DFT results

Formula	Symmetry	System	measured	Theory	Theoretical minimum direct band gap [eV]
Zn2GeO4	R-3	on the r2SCAN structure	band gap = 4.68 eV	HSE06	4.07
KBOC (K3B6O10Cl)	R3m	-	-	optB86b-vdW	5.40
YMnO3	P63cm	on the r2SCAN+U structure	optical gap = 1.35 eV (powder, absorption edge)	r2SCAN0	3.68
manganese germanium diarsenide (MnGeAs2)	I-42d	structure relaxed at the r²SCAN level	-	HLE17	1.33